Calculated properties

## sodium indate in R-3m, rhombohedral, -2.25% strain applied along the [0001] axis
PBE+D4 results
volume per atom: 12.4 Å³ per atom

## TaW2 in P-3m1
DFT-PBEsol results
D(E) averaged from about 0.2 eV below to about 0.2 eV above E_F: 0.425 states/eV per atom
mean Fermi speed: 7.730 10⁵ m/s
unscreened plasma energy averaged over polarisation directions: 7.414 eV
intraband plasma energy for polarisation parallel to the basal plane: 7.411 eV
Drude ħω_p (c-axis component): 7.419 eV
bulk resistivity × MFP, directional mean: 8.558 10⁻¹⁶ Ω m²

## LuAsO4 in I41/amd
PBE0 results
computed lowest direct band-gap energy E_dir: 6.393 eV

## Ruddlesden-Popper barium orthostannate, +0.8% strain applied along the [001] axis
PET-OMat-S (machine-learned potential) results
volume per atom: 17.2 Å³ per atom
expt.: unstrained Ba2SnO4 (I4/mmm): volume = 16.17 Å³/atom (diffraction)

## CdHgZnTe3 in P3m1
PET-OMAD-S (machine-learned potential) results
lowest optical phonon frequency at Γ (imaginary shown as negative): 21.00 cm⁻¹

## rocksalt magnesium sulfide
DFT-PBE results
volume per atom: 17.9 Å³ per atom
expt.: volume = 17.61 Å³/atom (diffraction)

## BeZnSeTe in P3m1, trigonal, -1.5% (0001) biaxial strain
DFT-PBEsol results
strain component in the direction normal to (0001): 0.680 %

## rock-salt TiN in Fm-3m, +3.6% uniaxial strain along [001], other dimensions held
MACE-MPA-0 (machine-learned potential) results
energy relative to the unstrained structure: 18.05 meV atom⁻¹
uniaxial normal stress (compression negative): 15.65 GPa

## Li3Sb in Fm-3m, +1.6% uniaxial strain along [110]
PBEsol+D3 results
volume per atom: 16.7 Å³ per atom
expt.: unstrained Li3Sb (Fm-3m): volume = 17.75 Å³/atom (diffraction)

## RuRhAgCu in F-43m, cubic
MACE-MPA-0 (machine-learned potential) results
heat of formation: 0.56 eV/atom

## ZrPtGe in F-43m
SCAN results
computed lowest direct band-gap energy E_dir: 2.151 eV

## MgHg in Pm-3m, cubic
PET-OMAD-S (machine-learned potential) results
volume per atom: 20.3 Å³ per atom
expt.: volume = 20.35 Å³/atom (diffraction)